tetragonal AsMnNa (P4/nmm, #129), (110)-plane biaxial strain: +2.4%
functional: DFT-PBE
largest spin moment on one atom: 3.340 μB
experiment: unstrained AsMnNa (P4/nmm): ordered moment = 4.01 μB (for Mn, at 14 K, by neutron diffraction)

tetragonal Cr₂O₇Sn₂ (I4₁/amd, #141)
functional: PBE+U
lattice constant a: 7.153 Å
lattice constant c: 10.12 Å

ordered W₀.₅Mo₀.₅Te₂, two-dimensional crystal
functional: DFT-r2SCAN
work function: 4.68 eV

rhombohedral Li₂NbO₆Ta (R3, #146)
functional: DFT-PBE
hole mass (harmonic mean over directions): 2.502 m_e

tetragonal LiSi₂Y₂ (P4/mbm, #127)
functional: MACE-MPA-0 (machine-learned potential)
volume: 21.3 Å³ per atom

cubic CoW (Pm3̄m, #221)
functional: DFT-PBEsol
net moment: 0.00 μB per atom

beta-N₄Si₃ (P6₃/m, #176), under +2.25% shear between [0001] and [112̄0]
functional: RPBE
theoretical smallest direct gap: 4.329 eV
experiment: unstrained N4Si3 (cubic spinel, Fd-3m): band gap = 4.8 eV (powder, soft X-ray absorption and emission spectroscopy)

NiO (R-3m)
functional: PET-OMat-S (machine-learned potential)
volume: 9.4 Å³ per atom
experiment: NiO (Fm-3m): volume = 9.12 Å³/atom (diffraction)

trigonal GaInPSb (P3m1, #156)
functional: PET-OMat-S (machine-learned potential)
volume: 28.3 Å³ per atom

HgBeS2 (P63mc)
functional: PET-OMAD-S (machine-learned potential)
shear modulus (Hill average): 29.82 GPa
Young's modulus (Hill average): 78.10 GPa
elastic constant C11: 91.10 GPa
elastic constant C12: 45.25 GPa
elastic constant C13: 47.92 GPa
elastic constant C33: 177.7 GPa

tetragonal Ag₃Ba₂LaO₆ (P4/mmm, #123)
functional: MACE-MPA-0 (machine-learned potential)
energy of formation: -1.72 eV per atom

Se₂V, two-dimensional crystal, uniaxial strain of +1% parallel to the shortest primitive vector
functional: PET-OMat-S (machine-learned potential)
remark: not the ground state
energy relative to the unstrained cell: 0.563 meV/atom
uniaxial stress, positive in tension: 0.558 N/m

monoclinic SSeZr (C2/m, #12), uniaxially strained by +1.5% along [010]
functional: PET-OMat-S+D3(BJ) (machine-learned potential)
volume: 23.4 Å³ per atom

tetragonal CdO₃Zn₂ (I4̄m2, #119)
functional: DFT-PBEsol
density: 6.116 g/cm³
mean distance to the nearest neighbour: 2.015 Å
lattice constant a: 3.317 Å
lattice constant c: 14.37 Å
mean distance from the Cd site to its 4 nearest neighbours: 2.187 Å

monoclinic ordered Ga₀.₆₂₅Al₀.₃₇₅N (Cm, #8), (001)-plane biaxial strain: +1.2%
functional: MACE-MPA-0 (machine-learned potential)
energy relative to the unstrained cell: 4.038 meV/atom
mean in-plane stress, positive in tension: 4.692 GPa

tetragonal ordered PbTe₀.₅S₀.₅ (P4/mmm, #123), under +1.8% shear between [110] and [001]
functional: DFT-PBEsol
theoretical band gap: 0.00 eV

tetragonal Cu₂Ge₂La (I4/mmm, #139)
functional: DFT-PBEsol
density of states within about 0.2 eV of the Fermi level: 0.280 states/eV per atom

LaNi2 (Fd-3m), on the lattice of HfNi2
functional: PW91
net moment: 0.00 μB per atom

T′-CuO₄Pr₂, (001)-plane biaxial strain: -1%
functional: DFT-PBE
density of states within about 0.2 eV of the Fermi level: 1.748 states/eV per atom
spin polarisation near the Fermi level: 95.74 %
largest spin moment on one atom: 1.714 μB
energy relative to the unstrained cell: 3.528 meV/atom
mean in-plane stress, positive in tension: -3.872 GPa
experiment: unstrained CuO4Pr2 (I4/mmm): ordered moment = 0.4 μB (for Cu, neutron diffraction)

monoclinic Al₆N₈SnZn (Pm, #6)
functional: HSE06@PBE
theoretical smallest direct gap: 3.602 eV

cubic ordered Hf₀.₂₅Zr₀.₇₅C (Pm3̄m, #221), (110)-plane biaxial strain: +1.2%
functional: RPBE
density of states within about 0.2 eV of the Fermi level: 0.143 states/eV per atom

hexagonal NbPbS₂ (P6₃/mmc, #194)
functional: AM05
volume: 21.5 Å³ per atom

SbGa2As3 (P3m1)
functional: DFT-r2SCAN
energy of formation: -0.12 eV per atom

monoclinic Ni₅Pd₃Si₈ (Cm, #8), uniaxially strained by +3% along [001]
functional: PET-OMat-S (machine-learned potential)
volume: 13.3 Å³ per atom

orthorhombic AuCoFePd (Pmmm, #47)
functional: DFT-PBE
density of states within about 0.2 eV of the Fermi level: 0.823 states/eV per atom
mean Fermi velocity: 3.186 10⁵ m/s
spin polarisation near the Fermi level: -63.90 %
largest spin moment on one atom: 2.966 μB

spinel Ga₂MgO₄ (Fd3̄m, #227), (001)-plane biaxial strain: +2%
functional: DFT-PBE
mean electron mass: 0.28 electron masses

orthorhombic AlAsBN (Pmm2, #25), P = 4 GPa
functional: TPSS
density of states within about 0.2 eV of the Fermi level: 0.193 states/eV per atom
mean Fermi velocity: 8.505 10⁵ m/s

rhombohedral AlNb₃PtTa₃ (R3, #146), (0001)-plane biaxial strain: +0.75%
functional: DFT-r2SCAN
strain normal to the (0001) plane: -0.738 %

Cu4S2SeTe (P3m1)
functional: DFT-PBE
density of states within about 0.2 eV of the Fermi level: 0.700 states/eV per atom

orthorhombic MnNi (Amm2, #38), P = 5 GPa
functional: rev-vdW-DF2
density of states within about 0.4 eV of the Fermi level: 1.302 states/eV per atom
largest spin moment on one atom: 1.932 μB

orthorhombic N₅V₃ (Cmcm, #63)
functional: DFT-PBEsol
volume: 10.3 Å³ per atom

cubic O₄SiTi (F4̄3m, #216), P = 1.5 GPa
functional: DFT-PBEsol
static permittivity: 4.8
experiment: Ti0.5Si0.5O2 (alloy): static permittivity = 23 (sol-gel film calcined at 600 C, 0.5 kHz to 13 MHz, approximate)